{"formula": "ordered K0.5Na0.5MoO3", "sg": "No. 123", "xc": "r²SCANh", "volume [Å³ per atom]": 11.7}
{"formula": "Ti3MgO4N2", "sg": "No. 1", "xc": "r²SCAN", "shear modulus [GPa]": 96, "tensile modulus [GPa]": 248}
{"formula": "Fe4S3", "sg": "Pna21", "xc": "r²SCAN+rVV10", "formation energy per atom [eV atom⁻¹]": -0.36}
{"formula": "Ti5Fe2AlC5", "sg": "P4/mmm", "case": "double counting: fixed, bands: pbesol, kelvin: 600", "xc": "PBEsol+DMFT at 600 K with a fixed double counting", "relative DMFT spectral weight of the magnetic ions at the poorer gap edge (taken as 0 for no gap or a gap set by a wide band) [%]": 0.00}
{"formula": "Mn2Rh2S5", "sg": "C2/m", "xc": "r²SCAN+rVV10", "remark": "the magnetic order is undecided", "net magnetic moment μ [μB per atom]": 0.00}
{"formula": "Bi2O3", "sg": "No. 43", "experiment": "Bi2O3 (P-421c): volume = 16.91 Å³/atom (diffraction)", "xc": "r²SCAN", "volume [Å³ per atom]": 24.4}
{"formula": "Ti2PtTe4", "sg": "No. 166", "xc": "r²SCAN+rVV10", "formation energy per atom [eV atom⁻¹]": -0.59}
{"formula": "Mn3Ta3C", "sg": "No. 227", "case": "double counting: fixed, bands: pbesol, kelvin: 600", "xc": "PBEsol+DMFT at 600 K with a fixed double counting", "relative DMFT spectral weight of the magnetic ions at the poorer gap edge (taken as 0 for no gap or a gap set by a wide band) [%]": 0.00}
{"formula": "PtCaBaAs2", "sg": "No. 12", "xc": "r²SCAN", "volume [Å³ per atom]": 25.8}
{"formula": "V2Hf6Sr4Ba3As2O17", "sg": "No. 139", "xc": "r²SCAN", "density [g/cm3]": 7.58, "signed distance to the hull of all other phases (positive above) [meV per atom]": 58, "crystal binding energy relative to isolated atoms [eV atom⁻¹]": 6.53, "total DOS at the Fermi energy [per eV per atom]": 0.21}
{"formula": "AlZr6Ge", "sg": "No. 77", "xc": "r²SCAN", "volume [Å³ per atom]": 21.5}
{"formula": "Fe4GeO8", "sg": "No. 186", "case": "(11-22) surface plane", "xc": "r²SCAN", "E_surf [J/m^2]": 1.11}
{"formula": "Ru2Cr2O11", "sg": "No. 155", "xc": "r²SCAN+U+rVV10", "exfoliation energy (E_exf) [meV/Å²]": 18.8}
{"formula": "InHgSr2", "sg": "No. 225", "xc": "r²SCAN+rVV10", "B_0 [GPa]": 33}
{"formula": "PtNiS2", "sg": "No. 10", "xc": "r²SCAN+rVV10", "calculated smallest direct band-gap energy E_g,dir [eV]": 0.23}
{"formula": "B2O2S", "sg": "No. 80", "xc": "r²SCAN", "formation energy per atom [eV atom⁻¹]": -1.78}
{"formula": "Rh2CoSr7", "sg": "No. 36", "case": "double counting: fixed, bands: pbesol, kelvin: 600", "xc": "PBEsol+DMFT at 600 K with a fixed double counting, paramagnetic", "paramagnetic DMFT band gap [eV]": 0.0, "effective mass enhancement from dynamical mean-field theory": 4.27, "linear specific-heat coefficient γ (DMFT, per f.u.) [mJ/(mol K²)]": 135.1, "max. long-lived local moment m_z (DMFT, PM phase) [μ_B]": 1.62, "highest DMFT-calculated instantaneous local moment along the quantization axis [μ_B]": 1.78}
{"formula": "FeGa2Ge", "sg": "P21/c", "xc": "r²SCAN", "volume [Å³ per atom]": 15.6}
{"formula": "In2AsN", "sg": "No. 4", "xc": "r²SCAN+rVV10", "formation energy per atom [eV atom⁻¹]": -0.17}
{"formula": "Ag4ZrAs3", "sg": "No. 6", "xc": "r²SCAN+rVV10", "density [g/cm3]": 8.31, "signed distance to the hull of all other phases (positive above) [meV per atom]": 46, "crystal binding energy relative to isolated atoms [eV atom⁻¹]": 3.81, "total DOS at the Fermi energy [per eV per atom]": 0.21}
{"formula": "Ga5Rh2Co2Li2", "sg": "No. 59", "xc": "r²SCAN", "remark": "the magnetic order is undecided", "largest site-resolved magnetic moment [μ_B]": 2.23, "saturation magnetic polarisation J_s [T]": 0.25, "Fermi-level spin polarization magnitude [%]": 10, "energy of the lowest non-ferromagnetic order relative to the ferromagnetic state [meV per magnetic atom]": 1}
{"formula": "TlGaO3", "sg": "P63/mmc", "xc": "r²SCAN", "formation energy per atom [eV atom⁻¹]": -1.41}
{"formula": "GeTeS", "sg": "P-1", "xc": "r²SCAN+rVV10", "calculated smallest direct band-gap energy E_g,dir [eV]": 1.30}
{"formula": "Ir11Ru", "sg": "No. 164", "xc": "r²SCAN", "shear modulus [GPa]": 243, "tensile modulus [GPa]": 601}